TiBiCo₂O₆ (space group R3, No. 146)
functional: r2SCAN meta-GGA
net moment: 0.04 μB/atom

ordered Hf₀.₅Zr₀.₅S₂ (space group Cmmm, No. 65)
functional: DFT (PBEsol)
volume: 22.3 Å³/atom

ZnGeN2 (space group P3m1)
functional: revPBE
volume: 12.4 Å³/atom
experiment: ZnGeN2 (Pna21): volume 11.40 Å³/atom (diffraction)

ordered Mg₀.₅Cd₀.₅C₆ (space group P6/mmm, No. 191)
functional: DFT (PBEsol)
density: 2.788 g/cm³
mean distance to the nearest neighbour: 1.655 Å
lattice constant a: 4.313 Å

Ba2MgS3 (space group P-6)
functional: SevenNet-0 (machine-learned potential)
energy of formation: -1.63 eV/atom

wurtzite Si₀.₅Ge₀.₅, -4.5% strain applied along the [11-20] axis
functional: vdW-DF-C09
volume: 21.2 Å³/atom

GdFe₄Al₈ (space group I4/mmm, No. 139)
functional: DFT (PBEsol)
density of states within about 0.4 eV of the Fermi level: 0.582 states/eV per atom
spin polarisation near the Fermi level: -28.66 %
largest spin moment on one atom: 6.909 μB

MnFePt₂Ni₄ (space group Pmmm, No. 47)
functional: DFT-LDA
volume: 11.7 Å³/atom

BaCO₃ (space group R3m, No. 160)
functional: r2SCAN meta-GGA
lowest optical phonon at the zone centre (negative if imaginary): 154.4 cm⁻¹

Ge₃SiC (space group R3m, No. 160), -3% [0001] uniaxial strain, lateral dimensions fixed
functional: GFN1-xTB (tight binding)
calculated band gap: 0.00 eV

Pt₄AgAuIn₂ (space group P4/mmm, No. 123)
functional: PET-OMat-S (machine-learned potential)
shear modulus (Hill average): 53.99 GPa
Young's modulus (Hill average): 145.4 GPa
elastic constant C11: 219.7 GPa
elastic constant C12: 116.9 GPa
elastic constant C13: 132.1 GPa
elastic constant C33: 220.9 GPa

CdSn₄S₂Te₃ (space group I4mm, No. 107), pressure: 1 GPa
functional: DFT-LDA
volume: 26.7 Å³/atom